{"formula": "Ca3Nb2O8", "sg": "C2/m", "xc": "r²SCAN+D3(BJ)-ATM", "calculated direct band gap [eV]": 4.833}
{"formula": "CdAl4As4Te", "sg": "R3m", "xc": "DFT-HSE06", "calculated direct band gap [eV]": 1.549, "hole eff. mass (directional harmonic avg.) [m_0]": 0.370}
{"formula": "Ge6Se2Te3S", "sg": "C2", "xc": "DFT-PBEsol", "formation energy from the elements [eV atom⁻¹]": -0.2}
{"formula": "VO2At", "sg": "Cmcm", "case": "constrained to the TaO2At lattice", "xc": "DFT-PBEsol", "density of electronic states g(E) within roughly 0.2 eV on either side of the Fermi level [states/eV per atom]": 0.457}
{"formula": "t-lanthanum niobate", "case": "(001) biaxial strain, ε = +1.6%", "xc": "MACE-MPA-0 (machine-learned potential)", "volume per atom [Å³ per atom]": 15, "observed": "unstrained LaNbO4 (C2/c): volume 13.85 Å³/atom (diffraction)"}
{"formula": "Co3AlNi2", "sg": "P3m1", "xc": "HISS", "volume per atom [Å³ per atom]": 12}
{"formula": "Zn2Sc3InO8", "sg": "R-3m", "xc": "DFT (LDA)", "CBM effective mass [m_0]": 0.34}
{"formula": "CSe", "sg": "Pnma", "case": "at 1.5 GPa", "xc": "r²SCAN+D3(BJ)", "volume per atom [Å³ per atom]": 23}
{"formula": "WSi3C4", "sg": "Amm2", "xc": "DFT-r2SCAN", "remark": "without LO-TO splitting", "highest phonon wavenumber at q = 0 (without LO–TO splitting) [cm-1]": 842}
{"formula": "CaCo2O6", "sg": "P-31m", "case": "+2.25% strain applied along the [11-20] axis", "xc": "PET-OMat-S (machine-learned potential)", "E_strain [meV/atom]": 2.163, "uniaxial stress σ (positive in tension) [GPa]": 2.650}
{"formula": "PdV2O6", "sg": "C2/m", "xc": "optB86b-vdW", "remark": "doubtful: it includes the strain energy of another functional's geometry", "formation energy from the elements [eV atom⁻¹]": -2.0}
{"formula": "AlBAs2", "sg": "R3m", "case": "-1% strain applied along the [1-100] axis", "xc": "PBEsol on HSE06 bands with spin–orbit coupling", "remark": "doubtful", "μ_e along the stress axis at 300 K [cm²/(V s)]": 408.9, "isotropically averaged hole mobility (T = 300 K) [cm²/(V s)]": 637.3, "longitudinal hole mobility μ_h (along the stress, T = 300 K) [cm²/(V s)]": 1109, "average μ_h normal to the stress axis at 300 K [cm²/(V s)]": 401.7}